Sn<sub>4</sub>Pd<sub>8</sub>CaSr (space group #97)
functional: TPSS
electronic density of states near the Fermi level (within about 0.4 eV): 0.418 states/eV per atom

Ca<sub>4</sub>H<sub>6</sub>BrCl (space group #12)
functional: HSE06 hybrid DFT
a-axis lattice constant: 15.07 angstrom
unit cell dimension b: 3.879 angstrom
lattice parameter c: 6.731 angstrom
mass density: 2.657 g/cm3
mean NN distance: 2.415 angstrom
β angle of the conventional unit cell: 116.5 °

Sc2In3AlN6 (space group P3m1), +3.6% biaxial strain in the (0001) plane
functional: HSE06 hybrid DFT
mean atomic volume: 12.1 A^3/atom

MoTiY<sub>2</sub>CSi<sub>2</sub> (space group #1)
functional: HSE06 hybrid DFT
total magnetic moment per atom: 0.05 μB/atom

MgPd4O8 (space group R-3m)
functional: HSE06 hybrid DFT
electronic density of states near the Fermi level (within about 0.4 eV): 0.351 states/eV per atom

Ni<sub>2</sub>PdPt<sub>2</sub>Fe<sub>3</sub> (space group #47)
functional: EAM (force field)
mean atomic volume: 12.3 A^3/atom

Zr2RuPt3Si4 (space group P-4m2)
functional: MS-PBEl
E<sub>form</sub>: -0.96 eV/atom

CoAg<sub>2</sub>I<sub>4</sub> (space group #111), moments aligned ↑↑↓
functional: DFT-LDA
total magnetic moment per atom: 0.14 μB/atom

Al<sub>4</sub>CoNi (space group #156)
functional: DFT (PBEsol)
remark: doubtful
electronic density of states near the Fermi level (within about 0.2 eV): 0.483 states/eV per atom

FeCu<sub>2</sub>BaS<sub>4</sub> (space group #121)
functional: AM05
computed electronic band gap: 0.00 eV

Sn<sub>2</sub>RbKO<sub>3</sub> (space group #166)
functional: DFT-LDA
remark: doubtful: it includes the strain energy of another functional's geometry
E<sub>form</sub>: -1.63 eV/atom

Zn<sub>2</sub>SiO<sub>4</sub> (space group #122), pressurized to 5 GPa
functional: HSE06 hybrid DFT
a-axis lattice constant: 6.968 angstrom
lattice parameter c: 6.417 angstrom
mass density: 4.750 g/cm3
mean NN distance: 1.721 angstrom
minimum first-shell distance around Zn: 1.953 angstrom
maximum first-shell Zn–neighbour separation r<sub>max</sub>: 1.954 angstrom
experimental value: Zn2SiO4 (I-42d) at ambient pressure: a = 7.007, c = 6.464 Å (diffraction structure refinement); Zn2SiO4 (willemite, R-3) at ambient pressure: density 4 g/cm³

C<sub>38</sub>H<sub>22</sub> (space group #14)
functional: r²SCAN+D4
orientationally averaged effective hole mass (harmonic average): 3.140 m_e

Co<sub>6</sub>WTi (space group #225)
functional: WC
electronic density of states near the Fermi level (within about 0.2 eV): 0.966 states/eV per atom

BiZnV (space group #139)
functional: r2SCAN meta-GGA
mean atomic volume: 19.1 A^3/atom

RhIrMn<sub>3</sub>Se<sub>8</sub> (space group #8)
functional: HSE06 hybrid DFT
remark: not the ground state
largest on-site spin moment: 4.488 Bohr magnetons